First-principles data

compound & space group & case & functional & remark & result & expt. \\
\hline
AlGa$_3$N$_4$ & No. 156 & ε$_{biax}$ = +2.4% in the (0001) plane, all other strains zero & HSE06 & - & calculated smallest direct gap 3.304 eV & AlGa3N4 (alloy, P63mc): band gap = 3.95 eV (film, 106 nm, 300 K, spectroscopic ellipsometry) \\
CaNb2O6 & C2/m & -1% biaxial strain in the (001) plane & PBEsol & - & calculated band gap 3.72 eV & - \\
tetragonal AuGa$_5$Te$_8$ & P$\bar{4}$2m, no. 111 & - & r2SCAN & doubtful & lattice thermal conductivity along the c axis at 300 K 0.825 W/(m K); mean lattice thermal conductivity at 300 K with a single isotope of each element 1.488 W/(m K) & - \\
ZnSiO$_3$ & No. 38 & - & MACE-MPA-0+D3(BJ) (machine-learned potential) & - & shear modulus (Hill average) 44.58 GPa; Young's modulus (Hill average) 117.0 GPa; Poisson's ratio (Hill average) 0.312; longitudinal speed of sound in a polycrystal 6.775 km/s; transverse speed of sound in a polycrystal 3.542 km/s; elastic Debye temperature 498.9 K & - \\